Within r²SCAN+rVV10, K2LaBiSe4 (C2) is found to have a net magnetic moment μ of 0.00 μ_B/atom.
Within DFT-r2SCAN, monoclinic Sr7Sb4 (C2/m, #12) is found to have a calculated band gap of 0.00 eV.
hexagonal Ga3Ti5Li (P63/mcm, #193) was studied in DFT-r2SCAN, where its mean atomic volume equals 15.8 Å^3/atom.
AgBi3S5 (C2/m) was studied in DFT-HSE06, where its calculated band gap equals 1.11 eV. When it is measured, the band gap is 0.6 eV (polycrystal, 295 K, diffuse reflectance absorption edge).
LiBaBi (P-6m2) was studied in DFT-r2SCAN, where its mean atomic volume equals 33.8 Å^3/atom.
monoclinic EuTiO4H (C2/m, #12) was studied in DFT-r2SCAN, where its density equals 5.18 g/cm3, its signed distance to the hull of all other phases (positive above) equals 36 meV/atom and its atomization energy per atom equals 5.75 eV per atom.
orthorhombic GaPtLa (Pnma, #62) (spin-restricted) was studied in DFT-r2SCAN, where its heat of formation equals -1.12 eV per atom.
trigonal ThPbI6 (P-31c, #163) was studied in r²SCAN+rVV10, where its heat of formation equals -1.11 eV per atom.
orthorhombic Li2RbP (Pmmn, #59) was studied in LAK, where its mean atomic volume equals 23.0 Å^3/atom.
tetragonal GaNaSe2 (I-42d, #122) was studied in r²SCAN+rVV10, where its heat of formation equals -1.00 eV per atom.
NaPbF3 (Cmcm) was studied in DFT-r2SCAN, where its heat of formation equals -2.69 eV per atom.
Fe3N (C2221) was studied in DFT-r2SCAN, where its density equals 7.20 g/cm3, its signed distance to the hull of all other phases (positive above) equals 72 meV/atom, its atomization energy per atom equals 4.71 eV per atom and its N(EF) equals 0.44 per eV per atom. In experiments on Fe3N (P6322), the density is 7.36 g/cm³.
tetragonal Al2Lu5GdC2 (P4/mmm, #123) was studied in DFT-r2SCAN, where its net magnetic moment μ equals 0.00 μ_B/atom.
Within DFT-r2SCAN, monoclinic CsGeH3 (P21/m, #11) is found to have a net magnetic moment μ of 0.00 μ_B/atom.
tetragonal SnMnCa (P4/nmm, #129) was studied in r²SCAN+rVV10, where its net magnetic moment μ equals 0.00 μ_B/atom.
CuSe2Br (P21/c) was studied in DFT-HSE06, where its calculated band gap equals 1.65 eV.
orthorhombic Mn2UP2 (Pnma, #62) was studied in DFT-PBE, where its net magnetic moment μ equals 0.00 μ_B/atom.
Within DFT-r2SCAN, tetragonal NiFeB (P4/mbm, #127) is found to have a maximum local magnetic moment of 2.36 μB, a magnetization of 1.16 T, an absolute DOS spin polarization at EF of 66 % and an energy advantage of parallel spin alignment over the best alternative arrangement of 15 meV per magnetic atom.
BaPtSn (P213) was studied in DFT-r2SCAN, where its mean atomic volume equals 30.4 Å^3/atom.
Within r²SCAN+U, rhombohedral HfUO4 (R-3m, #166) is found to have a heat of formation of -3.69 eV per atom.
Within DFT-PBE, hexagonal AuYK2Te3 (P63/mmc, #194) is found to have a density of 5.04 g/cm3, a signed distance to the hull of all other phases (positive above) of 13 meV/atom, an atomization energy per atom of 3.41 eV per atom and a N(EF) of 0.013 per eV per atom.
Within DFT-PBE, CoPt2Be (P4/mmm) is found to have a density of 15.10 g/cm3, a signed distance to the hull of all other phases (positive above) of 31 meV/atom, an atomization energy per atom of 5.36 eV per atom and a N(EF) of 0.48 per eV per atom.
Within DFT-HSE06, monoclinic CaCO6S (C2, #5) is found to have a calculated minimum direct band gap of 7.10 eV, a density of 2.14 g/cm3 and a signed distance to the hull of all other phases (positive above) of 71 meV/atom.
Within r²SCAN+rVV10, cubic PaCsSe3 (Pm-3m, #221) is found to have a heat of formation of -1.64 eV per atom.